DFT results

Formula  Space group  Case  Theory  Remark  Result  experimental value
NaLiSb$_2$Se$_4$  No. 25  +2% uniaxial strain along [001]  r²SCAN  -  volume 25 Å³/atom  -
GeBr$_4$  No. 14  at 3 GPa  HSE06@PBE  -  calculated band gap 3.9 eV  -
1T-TiSe$_2$  No. 164  +3% biaxial strain in the (0001) plane, other dimensions held  r²SCAN  -  density of states within about 0.2 eV of the Fermi level 0.194 states/eV per atom; mean Fermi velocity 3.189 10⁵ m/s  -
SnSi$_4$C$_3$Ge$_2$  No. 160  -  r²SCAN  doubtful: it includes the strain energy of another functional's geometry  energy of formation 0.1 eV/atom  -
AlSb  No. 8  started as Cm  r²SCAN  doubtful: it includes the strain energy of another functional's geometry  energy of formation 0.1 eV/atom  AlSb (sphalerite, F-43m): formation enthalpy = -12.44 kcal/mol (298 K, extrapolated from 800 K with constant ΔCp, solid-electrolyte emf)
Co$_2$Ni$_3$Si$_{10}$  No. 12  -  LDA  -  calculated band gap 0.0 eV  -
CsAuC$_2$N$_2$  No. 148  -  SevenNet-0 (machine-learned potential)  -  energy of formation -0.2 eV/atom  -
SiGe  No. 40  +0.8% uniaxial strain along [100]  PET-MAD-S 1.6 (machine-learned potential)  without LO-TO splitting  top optical phonon 470 cm-1  Si0.5Ge0.5 (diamond-type random alloy, Fd-3m): highest zone-centre phonon = 490 cm⁻¹ (film, 300 K, Raman scattering)
SrO$_2$  No. 139  -  PBE  -  density 4.562 g/cm³; mean distance to the nearest neighbour 1.886 Å; lattice constant a 3.572 Å; lattice constant c 6.825 Å; mean distance from the O site to its first shell of neighbours 1.510 Å  density = 4.71 g/cm³ (tetragonal, X-ray density), a = 3.56, c = 6.56 Å (C11 type)
Sr$_2$GaVO$_6$  No. 225  -  RPBE  doubtful  hole mass (harmonic mean over directions) 1.166 m_e  -
CaSrRu$_2$O$_6$  No. 225  -  PBEsol  -  volume 12 Å³/atom  -
HfNiSi$_4$  No. 166  -  PET-OMat-S (machine-learned potential)  -  elastic constant C44 76.12 GPa  -
HfSiO$_4$  No. 65  at 1.5 GPa  PBEsol  -  volume 10 Å³/atom  HfSiO4 (I41/amd) at ambient pressure: volume = 10.73 Å³/atom (diffraction)
BaSe  No. 225  on the lattice of BaS  r²SCAN  without LO-TO splitting  top optical phonon 132 cm-1  unstrained BaSe (Fm-3m): highest zone-centre phonon = 100 cm⁻¹ (infrared reflection TO mode)
beta-Pb$_3$P$_2$O$_8$  No. 166  +3% biaxial strain in the (11-20) plane  LDA  doubtful  hole mass (harmonic mean over directions) 1.704 m_e  -
TiS$_2$  No. 164  -  LDA  -  bulk modulus 50 GPa  bulk modulus = 45.9 GPa (by x-ray diffraction under pressure)
BaPbSn$_2$O$_6$  No. 123  -  PBE  -  mean electron mass 0.24 m_e  -
Sc$_3$Zn$_2$CdGa$_3$O$_{12}$  No. 8  -1% uniaxial strain along [010]  PBEsol  -  longest distance from Zn to its first shell of neighbours 1.975 Å; mean transverse strain 0.336 %  -
Zn$_2$SSe  No. 156  -  PBEsol  -  energy of formation -0.7 eV/atom  -
Ba2Ru2N3F3  Fmm2  -  PBE  -  energy of formation -1.4 eV/atom  -
ZrTiN$_2$  No. 166  -  revPBE  -  density of states within about 0.2 eV of the Fermi level 0.389 states/eV per atom  -
In$_2$AlN$_3$  No. 71  -  PBEsol  -  density 7.355 g/cm³; mean distance to the nearest neighbour 2.167 Å; lattice constant a 3.134 Å; lattice constant b 4.516 Å; lattice constant c 9.527 Å; mean distance from the In site to its 6 nearest neighbours 2.287 Å  -
In2AgSn  P4/mmm  -  WC  -  density of states within about 0.2 eV of the Fermi level 0.433 states/eV per atom; mean Fermi velocity 7.964 10⁵ m/s  -
InGaN$_2$  No. 156  P3m1 order with 38% unlike pairs  PBE0@PBE  -  calculated band gap 1.9 eV  In0.5Ga0.5N (alloy, wurtzite, P63mc): band gap = 1.75 eV (film, 295 K, optical absorption)
Mo2SeTe3  P3m1  +2% uniaxial strain along [11-20]  PET-MAD-S 1.6+D3(BJ) (machine-learned potential)  -  volume 25 Å³/atom  -
SiTe2  Ibam  -  rev-vdW-DF2  -  lowest optical phonon at the zone centre (negative if imaginary) 47.87 cm⁻¹  -
MoPb$_2$  No. 139  -  PBE  -  lowest optical phonon at the zone centre (negative if imaginary) 87.76 cm⁻¹  -
rocksalt TiC  No. 225  -  PBE  -  volume 10 Å³/atom  volume = 10.13 Å³/atom (diffraction)
CdMnSSe  R3m  -  r²SCAN  not the ground state  largest spin moment on one atom 4.356 μB  -
Sr2LaFeO6  R-3  -  MS2  doubtful: it includes the strain energy of another functional's geometry  energy of formation -2.6 eV/atom  -
B$_2$NP  No. 46  -  PET-MAD-S 1.6 (machine-learned potential)  -  shear modulus (Hill average) 154.6 GPa; Young's modulus (Hill average) 377.4 GPa; highest zone-centre vibration of the computed cell 1021 cm⁻¹; energy relative to the R3m order -9.726 meV/atom  -
In$_3$GaS$_4$  No. 156  -  PBE+D3(BJ)  -  energy of formation -0.6 eV/atom  -